[ωB97X] wolframite-type scandium niobate (#13), on the lattice of InNbO4: calculated minimum direct energy gap = 10.16 eV; vs experimental value: unstrained ScNbO4 (monoclinic wolframite-type, P2/c): band gap 4.8 eV (powder, UV-vis diffuse reflectance)
[GGA-PBEsol] hexagonal close-packed rubidium: B0 = 3 GPa; vs experimental value: Rb (bcc, Im-3m): bulk modulus 2.5 GPa
[r²SCAN] Pb3ZnS2Se2 (#160): hole eff. mass (directional harmonic avg.) = 0.742 m0
[PET-MAD-S 1.6 (machine-learned potential)] Nb4RuMo3 (#123): formation energy = -0.18 eV per atom
[r²SCAN] Ge7C (#8): ρ_calc = 5.438 g/cm3, average nearest-neighbour interatomic distance = 2.237 Å, lattice parameter along the a axis = 14.17 Å, b = 3.819 Å, c-axis lattice parameter = 6.600 Å, lattice parameter β (conventional cell) = 117.2 °
[GGA-PBEsol] Ca3SeTe2 (#71): volume = 29.2 Å3/atom
[GGA-PBEsol] Sn3Si5GeC3 (Cm), +1.5% biaxial strain in the (001) plane: volume = 18.6 Å3/atom
[r2SCAN+D3(BJ)] MgHgZnS3 (#8): volume = 22.2 Å3/atom
[rVV10] Hf2Sn2PtS10 (P-3m1): lowest Γ-point phonon frequency excluding acoustic modes (imaginary reported as negative) = 15.09 cm-1
[HSE] FeCoS2 (#115): calculated band gap = 0.00 eV
[GGA-PBEsol] MgCdSi2P4 (I-4), +2.4% biaxial strain in the (001) plane, other dimensions held (remark: without LO-TO splitting): ω_max(Γ) = 450 cm-1
[r²SCAN] Ca4PBr5 (#12): lowest Γ-point phonon frequency excluding acoustic modes (imaginary reported as negative) = 45.85 cm-1, ⟨ε∞⟩ = 3.613, long-wavelength index of refraction (isotropic average) = 1.901
[GGA-PBEsol] BaSrCaSeO6 (#216): calculated minimum direct energy gap = 2.524 eV
[DFT-LDA] hafnium oxide (HfO2) (#205): calculated band gap = 3.75 eV; vs experimental value: HfO2 (phase not stated): band gap 5.6 eV (approximate, gate dielectric)
[vdW-DF3-opt2] BaSrCu3O5 (Amm2): calculated band gap = 0.00 eV
[r²SCAN] KInS2 (P3m1): CBM effective mass = 0.24 m0